DFT results

HfMoPdTi (P4mm, #99); r²SCAN; lattice parameter a: 3.249 Å; lattice constant c: 6.395 Å; crystal density: 10.55 g/cm³; mean nearest-neighbour (NN) spacing: 2.764 Å
C2SiTi (R3m, #160), under 12 GPa; GGA-PBEsol; lattice parameter a: 3.109 Å; lattice constant c: 15.70 Å; crystal density: 3.789 g/cm³; mean nearest-neighbour (NN) spacing: 1.892 Å; shortest center-to-vertex distance in the Si coordination polyhedron: 1.866 Å; d_max from Si to its first coordination shell: 1.881 Å
A15 Nb3Te; r²SCAN; lattice parameter a: 5.270 Å; crystal density: 9.218 g/cm³; mean nearest-neighbour (NN) spacing: 2.713 Å [measured: a = 5.261 Å]
PdPt7Si4 (I-42m, #121); GGA-PBEsol; lattice parameter a: 5.558 Å; lattice constant c: 11.86 Å; crystal density: 14.37 g/cm³; mean nearest-neighbour (NN) spacing: 2.459 Å
Ag3C6LiNa2 (R32, #155); r²SCAN; lattice parameter a: 7.188 Å; lattice constant c: 15.87 Å; crystal density: 3.147 g/cm³; mean nearest-neighbour (NN) spacing: 1.749 Å; shortest center-to-vertex distance in the Na coordination polyhedron: 2.577 Å; d_max from Na to its first coordination shell: 2.586 Å
AlHPRb (P63mc, #186); GGA-PBEsol; lattice parameter a: 3.955 Å; lattice constant c: 12.57 Å; crystal density: 2.816 g/cm³; mean nearest-neighbour (NN) spacing: 2.100 Å
LaPd4Cu (Cmmm); r²SCAN; lattice parameter a: 5.471 Å; lattice constant b: 8.793 Å; lattice constant c: 4.434 Å; crystal density: 9.780 g/cm³; mean nearest-neighbour (NN) spacing: 2.668 Å
POF (P21); rVV10; lattice parameter a: 4.576 Å; lattice constant b: 4.402 Å; lattice constant c: 4.972 Å; crystal density: 2.298 g/cm³; mean nearest-neighbour (NN) spacing: 1.628 Å; cell angle beta (conventional cell): 107.8 deg
KNO2 (Imm2, #44); HSE; lattice parameter a: 4.128 Å; lattice constant b: 5.823 Å; lattice constant c: 6.325 Å; crystal density: 1.859 g/cm³; mean nearest-neighbour (NN) spacing: 1.643 Å [measured: KNO2 (phase not stated): density 1915 kg/m³ (298 K)]
La3In2 (Immm), -2.4% biaxial strain in the (010) plane; r²SCAN; lattice parameter a: 5.200 Å; lattice constant b: 7.574 Å; lattice constant c: 7.930 Å; crystal density: 6.873 g/cm³; mean nearest-neighbour (NN) spacing: 3.134 Å; shortest center-to-vertex distance in the In coordination polyhedron: 2.973 Å
FeNaO6Pb2 (R3, #146); r²SCAN; lattice parameter a: 5.453 Å; lattice constant c: 15.12 Å; crystal density: 7.536 g/cm³; mean nearest-neighbour (NN) spacing: 1.988 Å
Ga2AlBP4 (Amm2); r²SCAN; lattice parameter a: 3.698 Å; lattice constant b: 7.441 Å; lattice constant c: 10.52 Å; crystal density: 3.456 g/cm³; mean nearest-neighbour (NN) spacing: 2.180 Å; shortest center-to-vertex distance in the Ga coordination polyhedron: 2.282 Å
GaP (P42/mnm); r²SCAN; lattice parameter a: 6.655 Å; lattice constant c: 3.859 Å; crystal density: 3.913 g/cm³; mean nearest-neighbour (NN) spacing: 2.342 Å; average distance between Ga and its 4 nearest neighbours: 2.366 Å [measured: GaP (zincblende, F-43m): density 4.13 g/cm³ (300 K)]
Ca2NaOSb (P4/mmm, #123); HSE; lattice parameter a: 4.782 Å; lattice constant c: 4.661 Å; crystal density: 3.754 g/cm³; mean nearest-neighbour (NN) spacing: 2.556 Å
GaN2SiV4 (P-6m2, #187); r²SCAN; lattice parameter a: 2.903 Å; lattice constant c: 12.36 Å; crystal density: 6.069 g/cm³; mean nearest-neighbour (NN) spacing: 2.148 Å
K2Pt3Te4 (Fmmm); HSE; lattice parameter a: 6.761 Å; lattice constant b: 12.28 Å; lattice constant c: 13.64 Å; crystal density: 6.886 g/cm³; mean nearest-neighbour (NN) spacing: 2.852 Å; average distance between Pt and its 4 nearest neighbours: 2.621 Å
TaNbVN3 (P-6); r²SCAN; lattice parameter a: 5.111 Å; lattice constant c: 2.825 Å; crystal density: 9.529 g/cm³; mean nearest-neighbour (NN) spacing: 2.058 Å
ordered Ba0.25Ca0.75Se (P4/mmm, #123), under 2 GPa; HSE; lattice parameter a: 4.313 Å; lattice constant c: 12.07 Å; crystal density: 4.243 g/cm³; mean nearest-neighbour (NN) spacing: 2.934 Å
ordered Cd0.25Hg0.75Te (Amm2, #38); r²SCAN; lattice parameter a: 4.651 Å; lattice constant b: 9.294 Å; lattice constant c: 13.12 Å; crystal density: 7.169 g/cm³; mean nearest-neighbour (NN) spacing: 2.843 Å; shortest center-to-vertex distance in the Cd coordination polyhedron: 2.840 Å
BaBiIO2 (I4mm, #107); r²SCAN; lattice parameter a: 4.136 Å; lattice constant c: 14.47 Å; crystal density: 6.777 g/cm³; mean nearest-neighbour (NN) spacing: 2.611 Å; shortest center-to-vertex distance in the Bi coordination polyhedron: 2.267 Å; d_max from Bi to its first coordination shell: 2.267 Å
MoN3Ta2 (R32, #155), -1% strain applied along the [0001] axis; r²SCAN; lattice parameter a: 5.071 Å; lattice constant c: 8.481 Å; crystal density: 13.19 g/cm³; mean nearest-neighbour (NN) spacing: 2.195 Å; shortest center-to-vertex distance in the N coordination polyhedron: 2.191 Å; d_max from N to its first coordination shell: 2.213 Å
As3Au2Ba3Pt (R32, #155); r²SCAN; lattice parameter a: 7.734 Å; lattice constant c: 14.15 Å; crystal density: 8.332 g/cm³; mean nearest-neighbour (NN) spacing: 2.843 Å
ordered KI0.25Cl1.75 (P1, #1); GGA-PBEsol (remark: doubtful); lattice parameter a: 6.432 Å; lattice constant b: 6.437 Å
COTi4 (P2/m, #10); GGA-PBEsol; lattice parameter a: 4.778 Å; lattice constant b: 2.973 Å; lattice constant c: 5.197 Å; crystal density: 4.939 g/cm³; mean nearest-neighbour (NN) spacing: 2.093 Å; cell angle beta (conventional cell): 91.76 deg
IMgO6Tl (P312, #149); HSE; lattice parameter a: 5.166 Å; lattice constant c: 4.683 Å; crystal density: 6.928 g/cm³; mean nearest-neighbour (NN) spacing: 1.936 Å; shortest center-to-vertex distance in the O coordination polyhedron: 1.872 Å; d_max from O to its first coordination shell: 2.043 Å
Ge4S2Se3Sn (R3m, #160); GGA-PBEsol; lattice parameter a: 3.907 Å; lattice constant c: 49.34 Å; crystal density: 5.426 g/cm³; mean nearest-neighbour (NN) spacing: 2.661 Å
AuBr2Rb3 (Immm, #71); r²SCAN; lattice parameter a: 4.896 Å; lattice constant b: 6.939 Å; lattice constant c: 14.76 Å; crystal density: 4.060 g/cm³; mean nearest-neighbour (NN) spacing: 3.458 Å; average distance between Rb and its 6 nearest neighbours: 3.470 Å
BeInAlSe4 (I-4); r²SCAN; lattice parameter a: 5.629 Å; lattice constant c: 10.72 Å; crystal density: 4.562 g/cm³; mean nearest-neighbour (NN) spacing: 2.326 Å; average distance between Se and its 3 nearest neighbours: 2.420 Å
F2NiO2 (P-1, #2), -2.4% strain applied along the [010] axis; r²SCAN+rVV10; lattice parameter a: 4.727 Å; lattice constant b: 4.767 Å; lattice constant c: 5.306 Å; crystal density: 4.017 g/cm³; mean nearest-neighbour (NN) spacing: 1.599 Å; shortest center-to-vertex distance in the F coordination polyhedron: 1.812 Å
AcKTe2 (R-3m, #166); r²SCAN; lattice parameter a: 4.850 Å; lattice constant c: 24.59 Å; crystal density: 5.184 g/cm³; mean nearest-neighbour (NN) spacing: 3.414 Å; average distance between K and its 6 nearest neighbours: 3.595 Å
Mo2MnVPt4 (Cmmm); r²SCAN (remark: doubtful); lattice parameter a: 5.456 Å; lattice constant b: 7.967 Å; lattice constant c: 5.441 Å; crystal density: 15.14 g/cm³; mean nearest-neighbour (NN) spacing: 2.713 Å
In4Rh3 (Cmmm, #65); r²SCAN; lattice parameter a: 6.212 Å; lattice constant b: 9.123 Å; lattice constant c: 4.534 Å; crystal density: 9.926 g/cm³; mean nearest-neighbour (NN) spacing: 2.742 Å